| crystal | space group | system | method | computed electronic band gap [eV] | measured |
|---|---|---|---|---|---|
| monoclinic Al1 Br6 Rh1 | C2, No. 5 | keeping the RhAlCl$_{6}$ lattice | HSE06+D3 | 2.79 | - |
| tetragonal Ag1 Cd2 Zr1 | P4/mmm, No. 123 | - | r2SCAN meta-GGA | 0.00 | - |
| zinc blende boron nitride | - | (111) biaxial strain, ε = -0.5% | HSE06 hybrid DFT | 5.90 | unstrained BN (zincblende, F-43m): band gap = 6.22 eV |
| monoclinic Br1 Te1 Tl3 | C2/m, No. 12 | (100) biaxial strain, ε = +1.5% | GW (G₀W₀@HSE06) | 1.11 | - |
| monoclinic molybdenum diarsenide | C2/m, No. 12 | (001) biaxial strain, ε = +1.6% | DFT (PBEsol) | 0.00 | unstrained MoAs2 (C2/m): band gap = 0 eV (a metal, no gap) |
| trigonal Ba3 S2 Te1 | P$\bar{3}$m1, No. 164 | - | SOGGA11-X | 3.90 | - |
| tetragonal K2 S4 Sn1 Sr1 | I$\bar{4}$2m, No. 121 | (001) biaxial strain, ε = -3% | HSE06 hybrid DFT | 3.46 | - |
| tetragonal lanthanum orthovanadate | I4$_{1}$/a, No. 88 | - | HISS | 5.36 | LaVO4 (monoclinic monazite, P21/c): band gap = 3.5 eV (powder) |
| YOCl | R-3m | - | HSE06+D3 | 5.85 | - |
| tetragonal Cr1 Mo2 Ta3 | P4/mmm, No. 123 | keeping the Ta$_{3}$WMo$_{2}$ lattice | HSE06 hybrid DFT | 0.00 | - |
| hexagonal C2 Nb4 P1 Sn1 | P$\bar{6}$m2, No. 187 | keeping the Nb$_{4}$GaC$_{2}$P lattice | r2SCAN meta-GGA | 0.00 | - |
| tetragonal ordered Sc$_{0.5}$Ga$_{0.25}$Al$_{0.25}$N | P4/mmm, No. 123 | (001) biaxial strain, ε = +1.2% | HLE16 | 0.84 | - |